Simulation summary

Compound & Symmetry & System & Functional & Average volume per atom [Å³/atom] & experiment \\
\hline
P2Br4 & P-1 & - & r2SCAN+D4 & 31.6 & - \\
KLaTe$_{2}$ & R-3m & - & DFT (r2SCAN) & 39.3 & volume 38.36 Å³/atom (diffraction) \\
Li2CN2 & I4/mmm & - & r2SCAN+rVV10 & 11.5 & volume 11.78 Å³/atom (diffraction) \\
ErCoB & Pnma & - & DFT (r2SCAN) & 14.1 & - \\
YGa$_{2}$ & P6/mmm & - & DFT (r2SCAN) & 20.8 & volume 21.05 Å³/atom (diffraction) \\
CaAuSb & P6$_{3}$/mmc & - & r2SCAN+rVV10 & 25.1 & volume 23.85 Å³/atom (diffraction) \\
Pb$_{3}$SiTe$_{4}$ & Pm-3m & - & r2SCAN+rVV10 & 32.1 & - \\
GaGeAs & Imm2 & - & r2SCAN+rVV10 & 22.6 & - \\
BiInS2 & Cmcm & - & DFT (r2SCAN) & 26.0 & - \\
BaSe$_{3}$ & P-42$_{1}$m & - & DFT (r2SCAN) & 29.0 & volume 28.15 Å³/atom (diffraction) \\
C$_{17}$H$_{17}$O$_{2}$N & P-1 & - & r2SCAN+D4 & 9.4 & - \\
ThCu$_{2}$Ge$_{2}$ & I4/mmm & - & DFT (r2SCAN) & 17.5 & - \\
YCoGa$_{3}$Ge & I4/mmm & - & DFT (r2SCAN) & 16.9 & - \\
ScSbTe3 & R3m & - & r2SCAN+rVV10 & 31.2 & - \\
Li2Cd3O4 & R-3m & - & DFT (r2SCAN) & 11.4 & - \\
Y$_{2}$PbTe & R-3m & - & r2SCAN+rVV10 & 30.2 & - \\
Be2Ge2As3P & C2 & - & DFT (r2SCAN) & 19.2 & - \\
K$_{2}$Cu$_{3}$Ge$_{5}$O$_{14}$ & P-1 & - & r2SCAN+U & 13.5 & - \\
antifluorite Na2S & Fm-3m & - & r2SCAN+rVV10 & 22.5 & volume 23.39 Å³/atom (diffraction) \\
SnTe & Pnma & spin polarization neglected & r2SCAN+rVV10 & 31.8 & SnTe (Fm-3m): volume 31.11 Å³/atom (diffraction) \\
Ga$_{2}$AlAsSe$_{2}$S & Cm & - & r2SCAN+rVV10 & 23.3 & - \\
Mn$_{3}$Pd$_{5}$ & Cmmm & - & DFT (r2SCAN) & 14.8 & - \\
MgSe$_{2}$O$_{5}$ & Pbcn & - & DFT (r2SCAN) & 13.4 & - \\
Ba3Ti3O8 & P4/mmm & - & DFT (r2SCAN) & 13.9 & - \\
matlockite-type BaClF & - & - & DFT (r2SCAN) & 23.4 & volume 23.56 Å³/atom (diffraction) \\
ordered ZnTe$_{0.5}$Se$_{0.5}$ & P-4m2 & - & HSEsol & 25.1 & - \\
orthorhombic RhSi & - & - & DFT (r2SCAN) & 13.7 & RhSi (P21/c): volume 13.04 Å³/atom (diffraction) \\
Zr$_{4}$MoZn$_{3}$ & P4/mmm & - & DFT (r2SCAN) & 18.6 & - \\
CdCrO(PO$_{4}$) & C2/c & - & hybrid DFT (HSE06) & 11.3 & - \\
ScGeSe$_{3}$ & Cmc2$_{1}$ & - & HSE06+D3 & 22.6 & - \\
KNbWO$_{6}$ & Ima2 & - & r2SCAN+rVV10 & 15.6 & - \\
Ag$_{3}$CoF$_{6}$ & P2$_{1}$/c & - & r2SCAN+U & 13.7 & - \\